Calculated properties

crystal; symmetry; theory; result; experiment
Al4Se7Sn; Pmn2_1, orthorhombic; HSE; "calculated least direct gap 3.14 eV; calculated band gap with spin-orbit coupling 3.00 eV; calculated least direct gap with spin-orbit coupling 3.09 eV"; -
NaPuH2Br8; P-1; HSE; calculated least direct gap 1.56 eV; -
C24H20Cd2Cl2N12O2; P-1, triclinic; r²SCAN+rVV10; calculated least direct gap 1.98 eV; -
Cl8KMgPu2; P2/m, monoclinic; HSE; calculated least direct gap 0.10 eV; -
H12Ir2Mg3; Cm, monoclinic; HSE; "calculated least direct gap 4.51 eV; calculated band gap with spin-orbit coupling 4.34 eV; calculated least direct gap with spin-orbit coupling 4.43 eV"; -
Na2MnSe2; Ibam; HSE; calculated least direct gap 3.15 eV; -
AgBaS2ScSe; Cmcm, orthorhombic; HSE; "calculated least direct gap 2.09 eV; calculated band gap with spin-orbit coupling 1.92 eV"; -
As4Ga4HgS; R3m, rhombohedral; GW (G0W0@r²SCAN); "calculated least direct gap 1.09 eV; quasiparticle weight at valence top 0.76; quasiparticle weight at conduction bottom 0.77; calculated band gap with spin-orbit coupling 1.00 eV; calculated least direct gap with spin-orbit coupling 1.00 eV"; -
Cs4EuF12Mg3; R-3m, rhombohedral; HSE; calculated least direct gap 3.10 eV; -
Rb2SnI2Br4; I4/m; HSE; "calculated least direct gap 1.89 eV; calculated band gap with spin-orbit coupling 1.70 eV; calculated least direct gap with spin-orbit coupling 1.70 eV"; -
dolomite-type C2CaCoO6; -; r²SCAN+U; calculated least direct gap 3.59 eV; -
InNa5S4; P2_1/m, monoclinic; HSE; "calculated least direct gap 3.06 eV; calculated band gap with spin-orbit coupling 3.05 eV"; -
LaCuTa2O7Cl; P4/mmm; HSE; "calculated least direct gap 2.80 eV; calculated band gap with spin-orbit coupling 2.79 eV"; -
TlBaIO6; P-31c; HSE; "calculated least direct gap 3.30 eV; calculated band gap with spin-orbit coupling 3.27 eV; calculated least direct gap with spin-orbit coupling 3.29 eV"; -
MgMnO6V2; C2/c, monoclinic; r²SCAN+U; calculated least direct gap 0.94 eV; -
Br6KLi2Mn; P-1, triclinic; HSE; calculated least direct gap 1.32 eV; -
CdORaSe; P6_3mc, hexagonal; HSE; "calculated least direct gap 2.44 eV; calculated band gap with spin-orbit coupling 2.30 eV; calculated least direct gap with spin-orbit coupling 2.30 eV"; -
cubic RbClO4; F-43m; HSE; "calculated least direct gap 7.24 eV; calculated band gap with spin-orbit coupling 7.24 eV"; -
CuKSe3Zr; Cmcm, orthorhombic; r²SCAN; calculated least direct gap 0.51 eV; band gap = 0.9 eV (powder, diffuse reflectance)
NH4ZrF5·H2O; P2_1/c, monoclinic; r²SCAN+rVV10; calculated least direct gap 6.59 eV; -
Rb3Nb6SBr17; C2/c; HSE; "calculated least direct gap 0.85 eV; calculated band gap with spin-orbit coupling 0.82 eV"; -
copper antimony disulfide; Cc, monoclinic; HSE; "calculated least direct gap 1.67 eV; calculated band gap with spin-orbit coupling 1.58 eV; calculated least direct gap with spin-orbit coupling 1.64 eV"; "CuSbS2 (Pnma): band gap = 1.4 eV (powder, diffuse reflectance); CuSbS2 (orthorhombic chalcostibite, Pnma): smallest direct gap = 1.41 eV (powder, UV-VIS-NIR diffuse reflectance)"
Fr4O5Te; I4, tetragonal; HSE; "calculated least direct gap 3.11 eV; calculated band gap with spin-orbit coupling 3.10 eV; calculated least direct gap with spin-orbit coupling 3.10 eV"; -
Rb3KBe2F8; P-3m1; HSE; "calculated least direct gap 8.72 eV; calculated band gap with spin-orbit coupling 8.70 eV"; -
ordered W0.75Mo0.25Se2; P-6m2, hexagonal; GW (G0W0@r²SCAN); "calculated least direct gap 1.70 eV; quasiparticle weight at valence top 0.76; quasiparticle weight at conduction bottom 0.76; calculated band gap with spin-orbit coupling 1.33 eV; calculated least direct gap with spin-orbit coupling 1.50 eV"; -
C9H12ClN3O3Zn; P-1, triclinic; r²SCAN+rVV10; calculated least direct gap 2.46 eV; -
GeNa2Rh2S6; C2/m, monoclinic; r²SCAN; calculated least direct gap 2.05 eV; -
C11H17NO3; P1, triclinic; HSE; "calculated least direct gap 5.77 eV; calculated band gap with spin-orbit coupling 5.77 eV"; -
O6Sr3V; Cmc2_1, orthorhombic; HSE; calculated least direct gap 2.32 eV; -
Ba3Hf2S7; Cmmm, orthorhombic; HSE; "calculated least direct gap 1.51 eV; calculated band gap with spin-orbit coupling 1.41 eV; calculated least direct gap with spin-orbit coupling 1.45 eV"; -
Tl2ZnSiTe4; I-42m; HSE; "calculated least direct gap 0.88 eV; calculated band gap with spin-orbit coupling 0.66 eV; calculated least direct gap with spin-orbit coupling 0.68 eV"; -
Rb3La3PaSe8; R-3m; HSE; calculated least direct gap 2.07 eV; -